Calculated properties

When MnNa2Ge2Se6 [I4/mcm] is calculated with HSEsol, the calculated band gap is 2.5 eV. As measured, it has an optical gap of 1.93 eV (an indirect gap, at an unstated temperature, by UV-vis-NIR spectroscopy).
We ran evGW0 on zinc-blende ZnSe [F-43m] (on the r2SCAN structure) and found that its calculated band gap is 2.9 eV. As measured, it has a band gap of 2.8 eV (0 K).
We ran r2SCAN0 on In4Se3 [Pnnm] and found that its calculated band gap is 1.7 eV. Experimentally, it has a band gap of 0.65 eV.
When orthorhombic perovskite NbAgO3 [Pbcm] (single point on the r2SCAN geometry) is calculated with PBEsol+DMFT at 600 K, paramagnetic, the calculated band gap is 1.8 eV. Measurements on NbAgO3 (Pbcm) find a band gap of 2.8 eV (polycrystal, UV-vis absorption).